Calculated properties

PBEsol predicts that wurtzite InN in P63mc has a G_VRH of 54.00 GPa, an E_VRH of 142.9 GPa, a stiffness matrix element C11 of 214.2 GPa, a stiffness matrix element C12 of 106.2 GPa, a stiffness matrix element C13 of 87.88 GPa and a stiffness matrix element C33 of 222.5 GPa. Experimentally, it has a C12 of 104 GPa (wurtzite, 300 K). Experimentally, InN (P63mc) has a C11 of 225 GPa (film, grazing-incidence inelastic x-ray scattering), a C13 of 108 GPa (film, grazing-incidence inelastic x-ray scattering) and a C33 of 265 GPa (film, grazing-incidence inelastic x-ray scattering).
PBEsol predicts that LiNbS3 in R-3c (at 16 GPa) has a lattice parameter along the a axis of 6.210 Å, a lattice constant c of 14.72 Å, a density ρ of 3.973 g/cc, a mean nearest-neighbor separation of 2.261 Å and a minimum nearest-neighbour distance for Nb of 2.337 Å.
PBEsol predicts that In3GaAl2Sb6 in P3m1 (under biaxial strain of -1.5% in the (11-20) plane, other dimensions fixed) has a strain energy Es of 5.912 meV atom⁻¹ and a mean biaxial stress (tension positive) of -1.805 GPa.
PBE predicts that BaTiTe3 in Pm has a mean radius of the first coordination shell around the tellurium site of 2.703 Å.
HSE06@PBE gives Ga3AlO6 in Cm a calculated minimum vertical band gap of 4.636 eV. Experiment gives Al0.5Ga1.5O3 (alloy, monoclinic beta, C2/m) a band gap of 5.15 eV (film, XPS energy loss onset).
PBEsol gives Na4RuIrO6 in C2 (+1% uniaxial deformation along [100]) a largest single-site spin moment (m_max) of 1.498 μ_B, a strain energy Es of 0.493 meV atom⁻¹ and a uniaxial stress (+ tensile, − compressive) of 1.571 GPa.
r²SCAN predicts that Cu2SiP2 in Pmmm has a longest Cu–X distance (X = first-shell neighbor) of 2.617 Å.
PBEsol gives Pd3PtGe2Si2 in Pm (+0.5% uniaxial deformation along [100]) a cell volume per atom of 15.3 Å3/atom.
PBEsol gives TiTaRuCo5 in Pmm2 a cell volume per atom of 11.7 Å3/atom.
revTPSS gives Sc2BC2 in I4/mmm a density of electronic states g(E) within roughly 0.2 eV on either side of the Fermi level of 0.367 states/eV per atom.
PET-OMat-S (machine-learned potential) gives TaNb5N6 in R32 (at 6 GPa) a cell volume per atom of 10.9 Å3/atom.
PBEsol gives hexagonal-diamond germanium in P63/mmc (at 1.5 GPa) a lowest ω_opt(Γ) (< 0 if imaginary) of 47.35 cm-1.
PBEsol gives Cd2ZnSe3 in P3m1 a cell volume per atom of 26.2 Å3/atom.
PBEsol+D3(BJ) predicts that BaHg3 in Pm-3m (remark: doubtful) has an average band velocity magnitude at EF of 4.168 10⁵ m/s.
PBEsol gives SnGa2O4 in Ama2 a ΔHf of -1.74 eV/atom.
GFN1-xTB (tight binding) gives HfTi3O8 in P-4m2 (+0.5% biaxial strain in the (100) plane) a cell volume per atom of 10.8 Å3/atom.